PBEsol run on Ta3LaO9 in C2/m, no. 12 finished: average volume per atom = 14.0 Å³ per atom; vs measured: Ta3LaO9 (Pnma): volume = 12.11 Å³/atom (diffraction)
PBE+U run on GdMo2Co10 in Immm finished: average volume per atom = 12.8 Å³ per atom